Simulation summary

[HSE06 hybrid DFT] TlCdSbBr6 in P312, neutral Br vacancy, 27-atom cell: theoretical largest spacing between adjacent energy levels near the Fermi level = 1.808 eV, theoretical E_LUMO − E_HOMO = 1.808 eV, total magnetic moment per cell = 1 μ_B, largest local magnetic moment (spin contribution) = 0.449 μ_B
[DFT (PBEsol)] Ge1 O8 Si2 Zn2 in C2/m: theoretical largest spacing between adjacent energy levels near the Fermi level = 2.777 eV, theoretical E_LUMO − E_HOMO = 2.777 eV
[HSE06@PBE] thallium arsenic selenide in R3m, neutral selenium vacancy, calculated in a cell of 28 atoms: theoretical largest spacing between adjacent energy levels near the Fermi level = 0.566 eV, theoretical E_LUMO − E_HOMO = 0.518 eV; vs measured: undoped Tl3AsSe3 (R3m): band gap = 1.3 eV
[HISS] Ba2LaRuO6 in P-1, Ra substituting for La, 1 in 4 (remark: not the ground state): theoretical largest spacing between adjacent energy levels near the Fermi level = 2.144 eV, theoretical E_LUMO − E_HOMO = 0.000 eV, total magnetic moment per cell = 11 μ_B
[HSE06 hybrid DFT] Al2 O7 V2 in C2/c, neutral vanadium vacancy, calculated in a cell of 44 atoms (remark: doubtful): theoretical largest spacing between adjacent energy levels near the Fermi level = 0.962 eV
[HSE06 hybrid DFT] Ge1 In1 Sb1 Te4, cadmium substitutional on indium in a sheet, substitution level 1/4: theoretical largest spacing between adjacent energy levels near the Fermi level = 0.684 eV, theoretical E_LUMO − E_HOMO = 0.000 eV, largest local magnetic moment (spin contribution) = 0.056 μ_B
[HSE06+D3(BJ)] Hf3ZrS2Se6 in P3m1, Br substituting for S (site 1 of 2), 1 in 8 (remark: doubtful: the run may have ended in a false, metastable or unconverged electronic or spin state): theoretical largest spacing between adjacent energy levels near the Fermi level = 0.578 eV, theoretical E_LUMO − E_HOMO = 0.000 eV, total magnetic moment per cell = 0.500 μ_B, largest local magnetic moment (spin contribution) = 0.050 μ_B
[CAM-B3LYP] ordered Mg0.5Zn0.5S0.875Se0.125 in Pm: theoretical largest spacing between adjacent energy levels near the Fermi level = 5.961 eV, theoretical E_LUMO − E_HOMO = 5.961 eV
[HSE06 hybrid DFT] Au1 Br3 Rb4 in Cmmm: theoretical largest spacing between adjacent energy levels near the Fermi level = 3.872 eV, theoretical E_LUMO − E_HOMO = 3.872 eV
[HSE06 hybrid DFT] As5 Ga2 In4 P1 in Pm, germanium substitutional on gallium (site 1 of 2), 12.5% Ge doping: theoretical largest spacing between adjacent energy levels near the Fermi level = 0.453 eV, theoretical E_LUMO − E_HOMO = 0.000 eV
[HSE06 hybrid DFT] Sc2PbHfO6 in R3, Cd substituting for Sc (site 2 of 2), 1 in 8: theoretical largest spacing between adjacent energy levels near the Fermi level = 2.898 eV, theoretical E_LUMO − E_HOMO = 0.929 eV, total magnetic moment per cell = 1 μ_B, largest local magnetic moment (spin contribution) = 0.181 μ_B
[SCAN0] O8 Sr2 Zr3 in C2/m, hafnium substitutional on zirconium (site 2 of 2), substitution level 1/6: theoretical largest spacing between adjacent energy levels near the Fermi level = 6.631 eV, theoretical E_LUMO − E_HOMO = 6.631 eV
[HSE06 hybrid DFT] Chevrel-phase Mo3Te4, hafnium substitutional on molybdenum, substitution level 1/12 (remark: doubtful: the cell isn't fully relaxed): theoretical largest spacing between adjacent energy levels near the Fermi level = 0.287 eV, theoretical E_LUMO − E_HOMO = 0.167 eV; vs measured: undoped Mo3Te4 (hR15, R-3): band gap = 0 eV (a metal, no gap)
[HSE06 hybrid DFT] RbAuCl4 in C2/c: theoretical largest spacing between adjacent energy levels near the Fermi level = 3.358 eV, theoretical E_LUMO − E_HOMO = 3.358 eV; vs measured: optical gap = 2.37 eV (layered ABX4 type, monoclinic, powder absorption spectroscopy)
[DFT (PBEsol)] Cd4Se3Te in Pc, S substituting for Se (site 1 of 3), 1 in 12: theoretical largest spacing between adjacent energy levels near the Fermi level = 0.453 eV, theoretical E_LUMO − E_HOMO = 0.453 eV
[r²SCAN0] ordered In0.5Ga0.5P0.375As0.625 in P3m1, aluminum substitutional on gallium (site 3 of 4), substitution level 1/12: theoretical largest spacing between adjacent energy levels near the Fermi level = 1.548 eV, theoretical E_LUMO − E_HOMO = 1.548 eV